First-principles data

Ge₃Si₇ in No. 44, +1.6% (001) biaxial strain / GGA-PBEsol / atomic volume: 21 Å³/atom
Mn₂GaB in No. 31 / r²SCAN / theoretical bandgap: 0.0 eV
SnGe3SSe3 in Pm, at 1 GPa / LDA / electron effective mass m*: 0.20 m_e
Li₂TaNbO₆ in No. 123 / LDA / theoretical bandgap: 1.6 eV
SrAl₂PbO₆ in No. 123 / LDA (remark: doubtful: it includes the strain energy of another functional's geometry) / heat of formation: -2.6 eV atom⁻¹
TaReTe4 in P-6m2, at 4 GPa / rev-vdW-DF2 / atomic volume: 24 Å³/atom
MgDy₄Ni in No. 216 / GGA-PBE / a: 13.58 angstrom [expt.: a = 13.551 Å (X-ray diffraction)]
SiGe in P-3m1, +2.4% biaxial strain in the (0001) plane / Tersoff (force field) / atomic volume: 22 Å³/atom
Pb₂HfTiO₆ in No. 225 / GGA-PBEsol / elastic stiffness c44: 44.18 GPa
NiCuAl₂ in No. 123, uniaxially strained by +3% along [001], zero transverse strain / GGA-PBEsol / density of electronic states g(E) within roughly 0.2 eV on either side of the Fermi level: 0.229 states/eV per atom / mean magnitude of the group velocity on the Fermi surface: 9.132 10⁵ m/s / strain-induced change in total energy: 5.581 meV per atom / uniaxial tensile stress (negative in compression): 4.862 GPa
Ni in Fm-3m / r²SCAN / atomic volume: 11 Å³/atom [expt.: volume 10.94 Å³/atom (293 K, diffraction)]
Au₂Bi in No. 227 / GGA-PBE / atomic volume: 22 Å³/atom [expt.: volume 20.87 Å³/atom (diffraction)]